{"compound": "rock-salt zirconium nitride", "method": "DFT (PBEsol)", "V/N [Å^3/atom]": 11.8, "lab value": "volume 11.99 Å³/atom (diffraction)"}
{"compound": "MnZr₂Li₂F₁₄", "space_group": "C2/m", "method": "PBE+U", "max. atomic spin moment m_s [μ_B]": 3.130}
{"compound": "Al₂GaGdO₆", "space_group": "Cm", "method": "HSE06+D3(BJ)", "magnetic moment per atom [μ_B/atom]": 0.70}
{"compound": "NbCrN₂", "space_group": "R-3m", "method": "LDA (VWN)", "magnetic moment per atom [μ_B/atom]": 0.42}
{"compound": "Sn₈AuNi", "space_group": "C222", "method": "DFT (PBE)", "remark": "doubtful: it includes the strain energy of another functional's geometry", "ΔH_f [eV atom⁻¹]": -0.07}
{"compound": "BaO (barium oxide)", "space_group": "P4/nmm", "method": "DFT-LDA", "remark": "without LO-TO splitting", "highest optical phonon frequency at Γ [cm^-1]": 309, "lab value": "BaO (Fm-3m): highest zone-centre phonon 146 cm⁻¹ (infrared TO mode)"}
{"compound": "Ti₂GeO₆", "space_group": "C222", "method": "DFT (PBE)", "remark": "doubtful", "mean Ge-site bond distance (CN = 4) [Å]": 1.757}
{"compound": "SnAl₂O₅", "space_group": "Cmcm", "method": "MACE-MPA-0 (machine-learned potential)", "ΔH_f [eV atom⁻¹]": -2.60}
{"compound": "Ga₂CoRu", "space_group": "Fm-3m", "method": "DFT (PBEsol)", "Fermi velocity averaged over the Fermi surface [10⁵ m/s]": 5.445, "Voigt–Reuss–Hill shear modulus [GPa]": 97.34, "Young's modulus E in the Hill approximation [GPa]": 253.6, "elastic tensor component C11 [GPa]": 324.8, "elastic tensor component C12 [GPa]": 158.4, "elastic tensor component C44 [GPa]": 108.1}
{"compound": "FeAg₂RbO₃", "space_group": "Pnma", "method": "PBE+U", "ΔH_f [eV atom⁻¹]": -0.98}
{"compound": "Ca2CdSnCl8", "space_group": "P4mm", "system": "at 3 GPa", "method": "PBE0@PBE", "calculated electronic band gap [eV]": 3.44}
{"compound": "rock-salt yttrium antimonide", "system": "in the YBi lattice", "method": "AM05", "compression modulus [GPa]": 52, "lab value": "YSb (Fm-3m): bulk modulus 58 GPa (synchrotron powder X-ray diffraction under pressure)"}
{"compound": "VIr₃O₈", "space_group": "Cmmm", "method": "PET-OMat-S (machine-learned potential)", "remark": "without LO-TO splitting", "highest optical phonon frequency at Γ [cm^-1]": 723}
{"compound": "TaTiBa₂O₆", "space_group": "P4/mmm", "method": "DFT (PBE)", "N(E) within ~0.2 eV of E_F [states/eV per atom]": 0.221}
{"compound": "Ag", "space_group": "Fm-3m", "method": "DFT-LDA", "compression modulus [GPa]": 136, "lab value": "bulk modulus 103.6 GPa (fcc, 298 K)"}
{"compound": "Mg2PCl", "space_group": "R3m", "system": "-1.2% biaxial strain in the (0001) plane", "method": "DFT (PBEsol)", "calculated min. direct gap [eV]": 0.159}
{"compound": "NaCl-type copper(I) chloride", "method": "GFN1-xTB (tight binding)", "E − E_WZ [meV/atom]": 45.43}
{"compound": "SnPdMgLi", "space_group": "F-43m", "method": "DFT (PBEsol)", "lowest optical phonon frequency at Γ (imaginary shown as negative) [cm^-1]": 129.8}
{"compound": "ordered Ga₀.₄Al₀.₆Sb", "space_group": "I-4m2", "system": "external pressure of 6 GPa", "method": "PBE+D3", "directionally averaged hole effective mass (harmonic mean) [m₀]": 0.167}
{"compound": "Ru8GeSi7", "space_group": "R3", "method": "DFT (PBE)", "ΔH_f [eV atom⁻¹]": -0.58}
{"compound": "ordered Mg₀.₆Zn₀.₄O", "space_group": "R-3m", "system": "external pressure of 8 GPa", "method": "rigid-ion Morse (force field)", "V/N [Å^3/atom]": 9.0}
{"compound": "Ge₂SbInS₅", "space_group": "P3m1", "method": "r2SCAN+rVV10", "lattice parameter along the a axis [Å]": 3.796, "c-axis lattice parameter [Å]": 31.93, "calculated density [g/cc]": 4.519, "average nearest-neighbor distance [Å]": 2.578}
{"compound": "NiFe₇", "space_group": "C2/m", "method": "PET-OMat-S (machine-learned potential)", "compression modulus [GPa]": 142}
{"compound": "CuInS₂ (copper indium sulfide)", "space_group": "P6₃/mmc", "method": "MS2", "electron effective mass m* [m₀]": 0.34, "lab value": "CuInS2 (I-42d): electron mass 0.16 m_e"}
{"compound": "SnRuSr₂O₆", "space_group": "Fm-3m", "method": "r2SCAN meta-GGA", "V/N [Å^3/atom]": 12.9}
{"compound": "TaWMo2Se8", "space_group": "P-6m2", "system": "-1.6% biaxial strain in the (0001) plane", "method": "GFN1-xTB (tight binding)", "V/N [Å^3/atom]": 18.8}
{"compound": "ordered In₀.₄Ga₀.₄Al₀.₂As", "space_group": "R3m", "system": "ordered, space group R3m, 43% unlike pairs", "method": "DFT (PBEsol)", "lattice parameter along the a axis [Å]": 4.125, "c-axis lattice parameter [Å]": 50.66, "calculated density [g/cc]": 5.143, "average nearest-neighbor distance [Å]": 2.487}
{"compound": "BaCsSb₄", "space_group": "Pm", "system": "ε_biax = +1% in the (100) plane", "method": "revPBE+D3(BJ)", "V/N [Å^3/atom]": 38.5}
{"compound": "Ge₂Si", "space_group": "C2/m", "system": "external pressure of 2 GPa", "method": "DFT-LDA", "V/N [Å^3/atom]": 20.5}
{"compound": "ordered In₀.₇₅Ga₀.₂₅Se₀.₇₅S₀.₂₅", "space_group": "P3m1", "method": "r2SCAN+rVV10", "directionally averaged hole effective mass (harmonic mean) [m₀]": 0.273}
{"compound": "ZnGeVO₄", "space_group": "Pnma", "method": "PBE+U", "ΔH_f [eV atom⁻¹]": -2.02}
{"compound": "matlockite (PbFCl)", "space_group": "P4/nmm", "method": "DFT (PBEsol)", "lowest optical phonon frequency at Γ (imaginary shown as negative) [cm^-1]": 46.25, "average electronic part of the relative permittivity": 4.808, "n_avg (long-wavelength limit, mean over directions)": 2.193, "double refraction (n_e − n_o)": -0.134, "lab value": "refractive index 2.15 (single crystal, at 420 nm)"}